First-principles data

Task: estimate the r²SCAN result for AlBGa₂N₄ (P3m1, #156).
Answer: volume per atom 9.8 Å³ per atom

Task: estimate the PBEsol result for AlInN₂ (P3m1, #156) (ε_[0001] = +1.5%, uniaxial).
Answer: volume per atom 13.0 Å³ per atom

Q: What does r²SCAN give for CuLiS (P6₃/mmc, #194)?
A: The volume per atom is 14.6 Å³ per atom.

Q: What does PET-MAD-S 1.6 (machine-learned potential) give for TaRh7 (Fm-3m)?
A: The volume per atom is 14.1 Å³ per atom.

Task: estimate the HSE06 result for Hg3SSe2 (C2/c).
Answer: volume per atom 30.4 Å³ per atom

Task: estimate the LAK result for GaNTi₃ (Pm3̄m, #221).
Answer: volume per atom 14.2 Å³ per atom

Q: What does GFN1-xTB (tight binding) give for Al₂As₅Ga₂In (I4̄m2, #119)?
A: The volume per atom is 23.4 Å³ per atom.

Q: What does SCAN+rVV10 give for AuPd₃ (I4/mmm, #139)?
A: The volume per atom is 15.2 Å³ per atom.

Task: estimate the HISS result for monoclinic silver carbonate.
Answer: volume per atom 13.4 Å³ per atom
In experiments on it, the volume is 12.57 Å³/atom (diffraction).

Q: What does r²SCAN+rVV10 give for boron phosphide (P6̄m2, #187) (ε_[11̄00] = -2%, uniaxial)?
A: The volume per atom is 16.2 Å³ per atom.
When unstrained BP (F-43m) is measured, the volume is 11.77 Å³/atom (diffraction).

Q: What does WC give for L21 HfPd₂Sn?
A: The volume per atom is 17.4 Å³ per atom.

Task: estimate the PET-OMat-S+D3(BJ) (machine-learned potential) result for AlGaN₂ (Pmmn, #59) (-2% (100) biaxial strain).
Answer: volume per atom 8.6 Å³ per atom

Task: estimate the HSE06 result for Fe₃PbSn₂ (P6̄m2, #187).
Answer: volume per atom 20.1 Å³ per atom

Q: What does r²SCAN+D4 give for Cl₂CuK (I4̄2d, #122)?
A: The volume per atom is 23.5 Å³ per atom.

Q: What does SCAN give for BaPbGe2O6 (Fm-3m)?
A: The volume per atom is 11.7 Å³ per atom.

Q: What does r²SCAN+D3(BJ) give for Hf₂S₅TeW (P3m1, #156)?
A: The volume per atom is 21.4 Å³ per atom.

Task: estimate the PBEsol result for Al₂Bi₃In₂P (P3m1, #156).
Answer: volume per atom 31.6 Å³ per atom

Task: estimate the rVV10 result for S₃Se₃Sn₂Ti (P3m1, #156).
Answer: volume per atom 24.0 Å³ per atom

Q: What does BLYP give for Al₂AsBi₃Ga₂ (P3m1, #156)?
A: The volume per atom is 33.3 Å³ per atom.

Task: estimate the SCAN+rVV10 result for wurtzite magnesium sulfide (P6₃mc, #186).
Answer: volume per atom 22.3 Å³ per atom
In experiments on MgS (Fm-3m), the volume is 17.61 Å³/atom (diffraction).

Task: estimate the HSE06 result for BGa₄Sb₅ (R3m, #160).
Answer: volume per atom 26.7 Å³ per atom

Q: What does r²SCAN give for CsCl-type rhodium aluminide (+1% (111) biaxial strain)?
A: The volume per atom is 13.4 Å³ per atom.

Task: estimate the GFN1-xTB (tight binding) result for Al₄As₂InP₃ (Imm2, #44) (-2.4% (001) biaxial strain).
Answer: volume per atom 21.8 Å³ per atom

Q: What does r²SCAN give for As₂Ga₅P₂Sb (R3m, #160) (P = 1.5 GPa)?
A: The volume per atom is 22.4 Å³ per atom.

Task: estimate the r²SCAN result for Ir5Co3 (P4/mmm).
Answer: volume per atom 13.1 Å³ per atom

Task: estimate the PET-MAD-S 1.6+D3(BJ) (machine-learned potential) result for AlAs₃Ga₂ (P3m1, #156) (P = 4 GPa).
Answer: volume per atom 21.3 Å³ per atom

Task: estimate the PBEsol result for Cu₂MgSeSnTe₃ (Cm, #8).
Answer: volume per atom 27.8 Å³ per atom

Q: What does MACE-MPA-0 (machine-learned potential) give for Tl2Au2Se3S (Amm2) (+1.2% uniaxial strain along [010])?
A: The volume per atom is 29.7 Å³ per atom.

Q: What does r²SCAN+SOC give for Ga₂InPSb₂ (P3m1, #156) (P = 6 GPa)?
A: The volume per atom is 25.5 Å³ per atom.

Q: What does HSE06 give for AsNiPd (P6̄2m, #189)?
A: The volume per atom is 13.5 Å³ per atom.

Task: estimate the PBEsol result for L12 Fe₃Ga (Pm3̄m, #221) (-2% (001) biaxial strain).
Answer: volume per atom 11.5 Å³ per atom
Experiment gives unstrained Fe3Ga (Pm-3m) a volume of 12.67 Å³/atom (diffraction).

Q: What does PET-OMat-S (machine-learned potential) give for magnesium cyanamide (R3̄m, #166)?
A: The volume per atom is 11.2 Å³ per atom.